Calculated properties

Formula; Space group; System; experiment; Method; Remark; Result
rhombohedral CIN; #160; -; -; HSE06+D3; -; "elastic stiffness coefficient c33 80.75 GPa; elastic stiffness coefficient c44 1.48 GPa; polycrystalline Poisson's ratio ν (Hill average) 0.258"
monoclinic GeBiS; #12; -; -; revTPSS; -; DOS within ~0.2 eV of E_F 0.168 states/eV per atom
hexagonal Mo2Cu3Ni3; #187; +1.2% shear, axes [0001] and [11-20]; -; r2SCAN; -; "DOS within ~0.2 eV of E_F 1.242 states/eV per atom; strain energy E_s 0.398 meV atom⁻¹; σ_shear 0.861 GPa"
CuGeF6; P-1; -; -; HSE06; -; formation energy -2.30 eV/atom
trigonal BaCa2CuSi2O8; #164; -; -; r2SCAN; -; "density 4.436 g/cm³; mean nearest-neighbour (NN) spacing 1.824 Å; lattice parameter a 5.445 Å; c lattice constant 6.784 Å; avg. NN distance at the Cu site (6 neighbors) 2.053 Å"
monoclinic Ni2Ag3Cu2; #12; -; -; PBEsol; -; DOS within ~0.2 eV of E_F 0.508 states/eV per atom
orthorhombic W2Ti; #63; with the lattice vectors of W2Mo; -; r2SCAN; -; "mean nearest-neighbour (NN) spacing 2.680 Å; avg. NN distance at the Ti site (8 neighbors) 2.762 Å"
tetragonal CsKCu2C4; #123; -; -; PBEsol; -; "lowest photon energy hν with α ≥ 10 μm⁻¹ 2.152 eV; reflectivity R(λ = 589 nm) 18.83 %; real part of the complex refractive index at 589 nm 2.443; extinction coefficient κ (λ = 589 nm) 0.428; real part of the complex refractive index at 193 nm 1.619; extinction coefficient κ (λ = 193 nm) 0.471"
triclinic C6H10Cl4N4Pt; #2; external pressure of 0.5 GPa; C6H10Cl4N4Pt (P-1) at ambient pressure: volume = 12.15 Å³/atom (293 K, diffraction); HSE06+D3; -; V/N 12.3 Å^3/atom
tetragonal MgTaPd6; #123; -; -; PBEsol; -; lowest zone-centre optic mode frequency (negative when imaginary) 111.3 cm-1
HfS2; -; 2D slab; -; LDA; without LO-TO splitting; highest optical phonon frequency at Γ 335 cm-1
NaNbO3; Pm-3m; at 4 GPa; -; PBEsol; without LO-TO splitting; highest optical phonon frequency at Γ 565 cm-1
C14H24N2NiO15P4; C2/c; +2% biaxial strain in the (001) plane; -; r²SCAN+rVV10; -; maximum atom-resolved spin moment 1.686 μB
rhombohedral Ru2RhNi2Al5; #166; -; -; PBEsol; -; DOS within ~0.2 eV of E_F 0.368 states/eV per atom
cubic Ca6In2O; #225; -; -; r2SCAN; -; formation energy -1.00 eV/atom
TiSi3TaC5; P3m1; -; -; r2SCAN; -; DOS within ~0.2 eV of E_F 0.284 states/eV per atom